Crystal  Space group  System  Theory  Calculated bandgap energy [eV]  experimental value
trigonal TiP2O6F2  P-3, no. 147  -  HSE06+D3  4.7  -
orthorhombic Zn2In  Cmcm, no. 63  -  HSE12  0.0  -
rhombohedral CdIn2SiO6  R3, no. 146  -  DD-r²SCANH  4.0  -
monoclinic ScBiO3  Cc, no. 9  -  HSE06  3.8  -
trigonal Al2NP  P3m1, no. 156  at 5 gigapascals  PBEsol  0.0  -
Mn2Co3In  Cmmm  -  r2SCAN  0.0  -
tetragonal Ga2Se2Te  I4_1md, no. 109  -  DSH  3.0  -
tetragonal Cs2ZnF5  P4/mmm, no. 123  -  HSE03  0.0  -
BeAg2TiS4  I-42m  -2% uniaxial strain along [100]  PBEsol  0.9  -
tetragonal HgCd2S3  I-4m2, no. 119  -  r2SCAN  0.9  -
cubic NbCoSn  F-43m, no. 216  -  DD-RSH-CAM  1.1  -
tetragonal LaSc2Ga3  P4/mmm, no. 123  biaxially strained by -1.6% in the (001) plane  HSE06  0.0  -
cubic trigermanium tetranitride  I-43d, no. 220  -  HSE06  3.4  -
orthorhombic In3RhGa2  Immm, no. 71  -  MS-PBEl  0.0  -
alpha-Ta2C  P-3m1  +1.6% biaxial strain in the (11-20) plane  HSE06  0.0  unstrained Ta2C (P-3m1): band gap 0 eV (a metal, no gap)
monoclinic TaNb3Ga4  Cm, no. 8  -  r2SCAN  0.0  -
rhombohedral NaAuH2  R-3m, no. 166  -  LDA  1.9  -
Li2BiSbSe4  P2/m  -  HSE06  1.3  -
Cd2YBiO6  R3  -  HSE06  2.6  -
monoclinic ZnN6  P2_1/c, no. 14  +0.75% [010] uniaxial strain  HSE06+D3(BJ)  5.0  -
tetragonal gallium(III) antimonide  P4_2/mnm, no. 136  -  HSE06  0.7  GaSb (F-43m): band gap 0.8 eV (80 K, optical absorption edge)
wurtzite InP  P63mc  +1.5% uniaxial strain along [1-100]  HSE06  1.4  InP (P63mc): band gap 1.42 eV (nanostructure, 300 K, photoluminescence)
L12 ZrPt3  Pm-3m  +0.75% biaxial strain in the (001) plane  HSE06  0.0  -
rhombohedral SnGe3Si6  R3m, no. 160  -  r²SCAN0  1.4  -